Crystal & Symmetry & System & Method & Remark & Result & experiment \\
\hline
Si3C2Sn & Cmc21 & - & optB88-vdW & - & density of states within about 0.4 eV of the Fermi energy 0.219 states/eV per atom & - \\
WMo$_2$C$_3$ (tungsten molybdenum carbide) & P$\bar{6}$m2 & neutral H in an interstitial position, 24-atom cell, from the pure elements & SevenNet-0 (machine-learned potential) & - & E$_f$ 1.77 eV & - \\
PtSeTe & P3m1 & - & MACE-MPA-0 (machine-learned potential) & doubtful: it includes the strain energy of another functional's geometry & enthalpy of formation -0.36 eV atom⁻¹ & - \\
Co$_2$GeSi(001) slab & P2$_1$ & 13.5 Å film & AM05 & doubtful: it includes the strain energy of another functional's geometry & surface energy γ 2.35 J/m² & - \\
Na$_2$H$_6$SnO$_6$ & R$\bar{3}$ & nanosheet, 1 layer & DFT (LDA) & - & computed energy band gap 3.83 eV & - \\
TaNbW2S8 & P1 & - & DFT (LDA) & - & density of states within about 0.4 eV of the Fermi energy 0.419 states/eV per atom & - \\
TaNbC$_2$ (tantalum niobium carbide) & C2/m & (010) slab, 4.7 Å film & DFT-PBE & - & vacuum work function 4.06 eV & - \\
Sr$_4$Se$_3$S & Pm$\bar{3}$m & neutral S antisite on the Se site, 32-atom cell & revPBE+D3(BJ) & - & computed width of the largest electronic gap close to E$_F$ 2.658 eV; computed E$_{LUMO}$ − E$_{HOMO}$ 2.658 eV & - \\
SnSi3 & R3m & (11-20) surface, 4.0 Å film, hydrogen-capped & GLLB-SC & - & computed energy band gap 3.14 eV & - \\
zinc-blende CdSe & F-43m & - & DFT-PBEsol & - & computed width of the largest electronic gap close to E$_F$ 0.475 eV; computed E$_{LUMO}$ − E$_{HOMO}$ 0.475 eV & band gap = 1.7 eV (sphalerite, 300 K, direct) \\
La-Pd-Al compound LaPd$_2$Al$_2$ & P4/nmm & - & DFT-PBE & - & density of states within about 0.2 eV of the Fermi energy 0.761 states/eV per atom & - \\
WMoTe$_4$ (tungsten molybdenum telluride) & Cm & - & PET-OMat-S+D3(BJ) (machine-learned potential) & - & lowest Γ-point phonon frequency excluding acoustic modes (imaginary reported as negative) 75.18 cm⁻¹ & - \\
β-ThNi$_2$P$_2$ & - & - & DFT-PBEsol & - & enthalpy of formation -1.12 eV atom⁻¹ & - \\
In$_2$Ga$_2$As$_3$Sb & R3m & neutral As vacancy defect (next to 3 Ga and 1 In), 32-atom cell & DFT-PBE & - & average outward displacement of the defect's nearest neighbors -0.104 angstrom; largest host-atom relaxation distance 0.798 angstrom & - \\
Ta2PdS6 & C2/m & sheet, 1 layer & DFT (LDA) & - & vacuum work function 5.83 eV & - \\
HgPb2Sn & Cm & - & PW91 & doubtful: it includes the strain energy of another functional's geometry & enthalpy of formation 0.05 eV atom⁻¹ & - \\
GeBiSbTe4 & No. 160 & 2D sheet, 2 layers & rVV10 & doubtful & vacuum work function 4.54 eV & - \\
4H-germanium & - & - & DFT-PBEsol & - & unit-cell parameter a 4.016 angstrom; lattice constant c 13.16 angstrom; ρ 5.248 g/cm^3; mean nearest-neighbour distance 2.457 angstrom; closest contact distance among atoms other than hydrogen 2.454 angstrom & a = 3.99, c = 13.107 Å (4-layer polytype, powder X-ray diffraction refinement); Ge (cubic, Fd-3m): density = 5.33 g/cm³ (298 K) \\
In$_4$Sb$_3$As & P$\bar{4}$3m & Sn on the In site, 1 in 16 & revTPSS & doubtful: it includes the strain energy of another functional's geometry & substitutional energy 0.33 eV & - \\
GeSi$_5$(11$\bar{2}$0) slab & P3m1 & 3.9 Å film, hydrogen-capped & DFT-PBEsol & - & centre-to-centre vertical distance between the film's highest and lowest atoms other than hydrogen 1.954 angstrom; closest contact distance among atoms other than hydrogen 2.340 angstrom & - \\
K$_4$ZnP$_2$ (potassium zinc phosphide) & R$\bar{3}$m & under +3% of biaxial strain in the (0001) plane (on the ordered crystal's own axes) & DFT (r2SCAN) & - & computed width of the largest electronic gap close to E$_F$ 1.272 eV; computed E$_{LUMO}$ − E$_{HOMO}$ 1.272 eV & - \\
In$_3$Al$_2$PAs$_4$ & R3m & - & SevenNet-0 (machine-learned potential) & - & Voigt–Reuss–Hill shear modulus 19.26 GPa; Young's modulus (Voigt–Reuss–Hill average) 51.32 GPa; stiffness matrix element C11 86.41 GPa; stiffness matrix element C12 41.55 GPa; stiffness matrix element C13 31.59 GPa; stiffness matrix element C33 78.17 GPa & - \\
niobium nitride & I4$_1$md & - & DFT-PBEsol & - & mean atomic volume 10.7 Å³/atom & NbN (Fm-3m): volume = 10.47 Å³/atom (diffraction) \\
Pt$_3$SSe$_5$ & Cm & As on the Se site (site 5 of 5), 1 in 15 & DFT (r2SCAN) & - & density of states within about 0.4 eV of the Fermi energy 0.171 states/eV per atom & - \\